First-principles data

Be<sub>2</sub>Ir<sub>3</sub>Dy [P6/mmm]
functional: r2SCAN meta-GGA
bulk modulus B<sub>0</sub>: 197 GPa

ordered Cs<sub>2</sub>Hg<sub>0.5</sub>Cd<sub>0.5</sub>Sn [P-1], (-111) facet
functional: r2SCAN+rVV10
remark: perhaps lowered by a distortion
surface energy σ: 0.3 J m⁻²

Ti<sub>2</sub>HfSc<sub>5</sub>N<sub>8</sub> [P2/m]
functional: r2SCAN meta-GGA
density: 5.84 g/cm^3
energy relative to competing phases: 18 meV/atom
E<sub>coh</sub> per atom: 6.75 eV per atom
Fermi-level density of states: 0.24 per eV per atom

Be<sub>2</sub>B<sub>2</sub>O<sub>5</sub> [C2], temperature: 300
functional: r2SCAN meta-GGA
phonon thermal conductivity κ<sub>ph</sub> in the direction where it is highest, from the Boltzmann equation with r2SCAN at 300 K: 76.23 W m-1 K-1
r2SCAN-BTE orientationally averaged lattice thermal conductivity at 300 K in the isotopically pure limit: 60.60 W m-1 K-1
Γ<sub>4ph</sub>/Γ<sub>total</sub> of heat-carrying phonons at 300 K (r2SCAN, BTE): 3.0 %
phonon MFP at 50% of cumulative κ<sub>L</sub> at 300 K from the Boltzmann transport equation with r2SCAN: 75.8 nm
κ<sub>L</sub> along a at 300 K (BTE, r2SCAN): 62.98 W m-1 K-1
phonon thermal conductivity along b at 300 K from r²SCAN Boltzmann transport calculations: 57.05 W m-1 K-1

CuScS2 [P3m1]
functional: HSE06 hybrid DFT
calculated smallest direct gap: 2.67 eV
experiment: smallest direct gap 2.3 eV (optical absorption)

rutile-type SiO<sub>2</sub>, (100) facet
functional: r2SCAN meta-GGA
valence band maximum below the vacuum level: 8.9 eV
experiment: SiO2 (amorphous): ionisation energy 9.4 eV

Cu7Ag [Pmmm]
functional: r2SCAN meta-GGA
smallest principal plasma frequency ħω_p: 8.33 eV
principal plasma energy ratio ħω_p,mid/ħω_p,max: 0.96

ScAgS<sub>2</sub> [Pnma], (100) facet
functional: r2SCAN meta-GGA
surface energy σ: 0.5 J m⁻²